Simulation summary

At the PBE level, a (110) slab of chalcopyrite copper aluminum ditelluride (4.3 Å film) shows a computed VBM–CBM gap of 1.88 eV. When bulk CuAlTe2 (I-42d) is measured, the band gap is 2.06 eV.

At the HSE06@PBE level, rhombohedral germanium selenide shows a computed VBM–CBM gap of 0.38 eV. Experimentally, GeSe (orthorhombic distorted rocksalt, Pnma) has a band gap of 1.1 eV.

According to PBE0@PBE, a (100) slab of Al$_{4}$N$_{3}$F$_{3}$ (C2, monoclinic) (12.2 Å film) has a computed VBM–CBM gap of 3.65 eV.

According to r2SCAN, Ga$_{3}$P$_{2}$As (P3m1, trigonal) has a computed VBM–CBM gap of 1.68 eV.

According to LDA, Bi$_{2}$Sb$_{4}$Te$_{5}$Se (P3m1, trigonal) has a computed VBM–CBM gap of 0.00 eV.

According to optB88-vdW, ordered W$_{0.5}$Mo$_{0.5}$Te$_{2}$ (Pmn2$_{1}$, orthorhombic) has a computed VBM–CBM gap of 0.00 eV.

At the rev-vdW-DF2 level, an isolated sheet of GeSb$_{2}$SeTe$_{3}$ (R3m, rhombohedral) (1 layer) shows a computed VBM–CBM gap of 0.22 eV.

According to PW91, SnSiO4 (P21) has a computed VBM–CBM gap of 2.58 eV.

At the PBEsol level, Sb$_{3}$N$_{5}$ (Cmcm, orthorhombic) shows a computed VBM–CBM gap of 0.31 eV.

According to HSE06@PBE, a (10$\bar{1}$0) slab of wurtzite zinc telluride (11.1 Å film) has a computed VBM–CBM gap of 2.56 eV. Experiment gives ZnTe (P63mc) a band gap of 2.3 eV (nanostructure, micro-photoluminescence of single nanowires at room temperature).

At the PBEsol level, the (100) surface of AlPb (C2/m) (10.6 Å film) shows a computed VBM–CBM gap of 0.00 eV.

According to r2SCAN, an isolated sheet of lead selenide has a computed VBM–CBM gap of 1.70 eV.

At the PBEsol level, TiCu$_{4}$S$_{4}$ (I$\bar{4}$2m, tetragonal) shows a computed VBM–CBM gap of 1.40 eV.

At the LDA level, a (110) slab of chalcopyrite copper indium diselenide (8.2 Å film) shows a computed VBM–CBM gap of 0.62 eV. Experimentally, bulk CuInSe2 (chalcopyrite, I-42d) has a band gap of 0.98 eV.

According to PBEsol, a (100) slab of Al$_{4}$GaP$_{3}$As$_{2}$ (Imm2, orthorhombic) (7.9 Å film) has a computed VBM–CBM gap of 1.28 eV.

According to BLYP, a (001) slab of rock-salt nickel hydride (5.6 Å film) has a computed VBM–CBM gap of 0.00 eV.

At the HSE06@PBE level, wurtzite gallium nitride shows a computed VBM–CBM gap of 3.20 eV. Experimentally, it has a band gap of 3.51 eV (wurtzite, 2 K).

According to LDA (VWN), Heusler-type trimanganese silicide has a computed VBM–CBM gap of 0.00 eV. Measurements on Mn3Si (Fm-3m) find a band gap of 0 eV (metallic, no gap).

At the PBEsol level, Cd$_{2}$GeSiO$_{6}$ (P2$_{1}$/c, monoclinic) shows a computed VBM–CBM gap of 1.85 eV.

At the PBEsol level, a (100) slab of PdHf$_{2}$ (I4/mmm, tetragonal) (9.8 Å film) shows a computed VBM–CBM gap of 0.00 eV.

According to PBEsol, a (110) slab of zinc-blende gallium phosphide (21.1 Å film) has a computed VBM–CBM gap of 0.95 eV. Experimentally, bulk GaP (F-43m) has a band gap of 2.26 eV (300 K).

According to r2SCAN+rVV10, an isolated sheet of SbAsI$_{6}$ (R3, rhombohedral) (1 layer) has a computed VBM–CBM gap of 2.27 eV.

According to HSE06, the (010) surface of InScAl2O6 (P21/c) (5.1 Å film) has a computed VBM–CBM gap of 3.71 eV.

At the LAK level, WMoNbZr$_{3}$N$_{6}$ (Cm, monoclinic) shows a computed VBM–CBM gap of 0.00 eV.

At the PBE level, a (001) slab of CrB-type NiZr (6.1 Å film) shows a computed VBM–CBM gap of 0.00 eV. In experiments on bulk NiZr (CrB type, Cmcm), the band gap is 0 eV (a metal, no gap).

According to HSE06@PBE, Au$_{2}$Rb$_{5}$CsGe$_{8}$ (Pmm2, orthorhombic) has a computed VBM–CBM gap of 1.30 eV.

According to PBE0@PBE, the (11-20) surface of Li4PCl (R-3m) (8.4 Å film) has a computed VBM–CBM gap of 2.84 eV.

According to GW (G0W0 from PBEsol), TiHf$_{2}$GeO$_{8}$ (P1, triclinic) has a computed VBM–CBM gap of 4.93 eV.

At the PBE+D3(BJ) level, epsilon-gallium selenide shows a computed VBM–CBM gap of 0.77 eV. In the lab, GaSe (P-6m2) shows a band gap of 2.0 eV (300 K).

According to PBEsol, ordered Ga$_{0.5}$Al$_{0.5}$N (P3m1, trigonal) has a computed VBM–CBM gap of 2.98 eV.

At the HSE06@PBE level, Rb4PbCl6 (R-3c) shows a computed VBM–CBM gap of 5.38 eV.

According to PBE+D3(BJ), an isolated sheet of ordered Hf$_{0.25}$Zr$_{0.75}$Se$_{2}$ (P$\bar{3}$m1, trigonal) (3 layers) has a computed VBM–CBM gap of 0.23 eV.